Simulation summary

Mg4RhNi (space group P4/mmm), (110) surface, 11.0 Å film by PBEsol -> average DOS within approximately ±0.2 eV of the Fermi level 0.469 states/eV per atom
Al3 Co1 Ti4 (space group Cm) by r2SCAN+rVV10 (remark: doubtful: it includes the strain energy of another functional's geometry) -> formation energy per atom -0.2 eV atom⁻¹
Ta5VCN5 (space group P3m1) by PBEsol+DMFT -> maximum long-time d-shell magnetic moment in the paramagnetic phase 0.065 Bohr magnetons, maximum instantaneous local moment of a d shell 1.689 Bohr magnetons
Ag3 F7 Fe1 (space group Cmmm), neutral F-site vacancy (V_F) (4-fold site), 33-atom cell, from the pure elements by HSE06 (remark: not the ground state; doubtful: it includes the strain energy of another functional's geometry) -> defect formation enthalpy ΔH_f 1.3 eV
Se1 Te1 Zr1 (space group P21/m), isolated sheet, 2 layers by rVV10 -> work function Φ 5.1 eV
As2 K2 Si1 (space group Ibam), Sn on the Si site (Sn_Si), 1 in 10 by LDA -> ΔE_sub 0.4 eV
ordered Cs0.2Rb0.8Br (space group Immm), (100) slab, 9.8 Å film by SCAN+rVV10 (remark: doubtful: it includes the strain energy of another functional's geometry) -> γ_surf 0.3 J/m²
Cd1 Pb2 Se1 Sn2 Te4 (space group Amm2) by PBEsol -> V/N 30 Å³ per atom
CsIO3 (space group Pmn21), (110) surface, 15.0 Å film by r2SCAN+rVV10 -> computed minimum vertical band gap 3.843 eV; vs experiment: bulk CsIO3 (R3m): band gap 4.2 eV (powder)
Al1 O4 W1 (space group C2/m), (110) slab, 9.7 Å film by HSE06 -> computed minimum vertical band gap 2.243 eV
As1 Cr1 Te1 (space group Pca21), (100) slab, 6.3 Å film by PBEsol -> ionisation energy 4.9 eV
Pd3 Rh1 Te6 (space group R3), neutral H in an interstitial position (H_i), 30-atom cell, from the pure elements by r²SCAN (remark: doubtful: it includes the strain energy of another functional's geometry) -> defect formation enthalpy ΔH_f 0.6 eV